DFT results

formula  space group  case  functional  remark  result  measured
lithium cobalt chloride Li2CoCl4  Cmmm, #65  -  PBEsol  -  cell length a 7.155 Å; density 2.787 g cm⁻³; average nearest-neighbour interatomic distance 2.436 Å  a = 7.139, b = 10.19, c = 3.594 Å (low temperature orthorhombic, 3.5 K, neutron powder diffraction, on the paper's own axes)
ordered PbS0.5Se0.5  P4/nmm, #129  -  LDA  -  lowest optical phonon frequency at Γ (imaginary shown as negative) 28.08 cm⁻¹  -
PbZn2PBi  P4mm, #99  -  PET-OMAD-S (machine-learned potential)  -  c11 47.49 GPa; c12 27.99 GPa; c13 39.75 GPa; c33 67.89 GPa; c44 -7.90 GPa  -
ordered Mo0.5W0.5  Cmmm, #65  -  PBE  without LO-TO splitting  highest phonon wavenumber at q = 0 (without LO–TO splitting) 241 cm⁻¹  -
ordered Mg0.375Cd0.375Zn0.25S  C2/m, #12  at a pressure of 4.5 GPa  PBE  -  maximum first-shell bond length around zinc 2.567 Å; dilatation ΔV/V -5.146 %  -
ordered Mg0.5Hg0.5Se  R3m, #160  -  GW (G₀W₀@PBE)  -  calculated min. direct gap 0.924 eV  -
Cs2MgH2F2  I4/mmm, #139  uniaxially strained by +3% along [001], zero transverse strain  PBE  -  calculated band gap Eg 3.77 eV  -
Ta4WTiC6  C2/m  +1.2% biaxial strain in the (100) plane  r²SCAN  -  cell length a 5.391 Å; b 9.508 Å; unit cell dimension c 5.490 Å; density 12.89 g cm⁻³; average nearest-neighbour interatomic distance 2.211 Å; shortest W–neighbor distance in the first coordination shell 2.221 Å  -
w-boron nitride  P63mc, #186  -  LDA  -  mean atomic volume 5.8 Å³/atom  BN (F-43m): volume 5.91 Å³/atom (diffraction)
orthorhombic nickel germanide  Pnma, #62  (010) in-plane biaxial strain of -1%  PBE  -  mean atomic volume 13.6 Å³/atom  unstrained NiGe (Pnma): volume 13.40 Å³/atom (diffraction)
intermetallic Ag3Sn  P-6m2, #187  at a pressure of 2.5 GPa  LDA  -  mean atomic volume 17.7 Å³/atom  Ag3Sn (Pmmn) at ambient pressure: volume 18.49 Å³/atom (diffraction)
LiBiO3  R-3  -  PBEsol  -  me* 0.36 m0  -
PdCoOSe  R3m, #160  -  vdW-DF-C09  -  mean atomic volume 13.9 Å³/atom  -
strontium lead titanium sulfide SrPbTi2S6  P4/mmm, #123  at a pressure of 2 GPa  PBEsol  -  density of states within about 0.2 eV of the Fermi energy 0.287 states/eV per atom  -
silver thallium manganese fluoride Ag2Tl3MnF9  Pmc21, #26  -  r²SCAN  -  total magnetic moment per atom 0.20 Bohr magnetons per atom  -
Ba2ScNbO6  P4/mmm  +3% uniaxial strain along [110]  PBEsol  -  calculated min. direct gap 0.532 eV  -
Y2ScGaN4  R-3m  -3% uniaxial strain along [1-100]  r²SCAN  -  ⟨ε⊥⟩ 1.260 %  -
sodium beryllium arsenide NaBeAs  P63/mmc, #194  -  PBE  -  shear modulus (VRH average) 32.94 GPa; Hill Young's modulus EH 79.31 GPa; c11 151.8 GPa; c12 33.89 GPa; c13 8.87 GPa  -
ordered NaTa0.5Nb0.5O3  Fm-3m, #225  at a pressure of 12 GPa  r²SCAN  -  density 5.910 g cm⁻³; average nearest-neighbour interatomic distance 2.099 Å  -
RbLi4La  P6/mmm  -1% uniaxial strain along [0001]  PBE  -  density of states within about 0.2 eV of the Fermi energy 0.874 states/eV per atom  -
rock salt scandium phosphide  -  -  AM05  -  density of states within about 0.2 eV of the Fermi energy 0.132 states/eV per atom  -
Sc6GaN7  R-3m  -  r²SCAN  -  calculated band gap Eg 0.56 eV  -
titanium vanadium germanide TiVGe4  F222, #22  (001) in-plane biaxial strain of -2.4%  LDA  doubtful  E_strained − E_unstrained 13.52 meV/atom  -
ordered Sn0.5Ge0.25Si0.25O2  Imm2, #44  (001) in-plane biaxial strain of -1.2%  PBE  -  cell length a 6.445 Å; b 6.479 Å; unit cell dimension c 6.087 Å; density 6.090 g cm⁻³; average nearest-neighbour interatomic distance 1.875 Å; shortest Si–neighbor distance in the first coordination shell 1.773 Å  -
HgCd2S2Se  P3m1  +4.5% shear strain between [0001] and [11-20]  PBE  doubtful: the gap is so narrow that the bands may be crossed or inverted  calculated min. direct gap 0.043 eV  -
titanium vanadium niobium oxide TiV2NbO8  Pm, #6  (010) in-plane biaxial strain of +2%  HSE06  -  calculated band gap Eg 0.00 eV  -
ZrNb2CN2  P3m1, #156  -  PBEsol  -  formation energy per atom -1.21 eV per atom  -
ordered Mg0.5Cd0.5Se  P3m1, #156  -  PBE  -  density 4.334 g cm⁻³; average nearest-neighbour interatomic distance 2.620 Å; cell length a 4.315 Å; unit cell dimension c 7.001 Å; average of the 4 shortest interatomic distances from the Cd site 2.667 Å  -
platinum palladium sulfide PtPdS4  -  2D slab, biaxial strain ε∥ = +3%  PBEsol  -  harmonic average of the effective mass of holes over crystal directions 1.006 m0; E_strained − E_unstrained 19.30 meV/atom; mean normal membrane stress (tension positive) 2.808 N/m  -
AlB2As3  P-3m1, #164  at a pressure of 1 GPa  LDA  -  mean atomic volume 15.5 Å³/atom  -
cadmium sulfide  P63/mmc, #194  -  rev-vdW-DF2  -  lowest optical phonon frequency at Γ (imaginary shown as negative) 56.19 cm⁻¹  -
lead magnesium fluoride Pb2MgF6  P-3m1, #164  -  PBE  -  formation energy per atom -2.65 eV per atom  -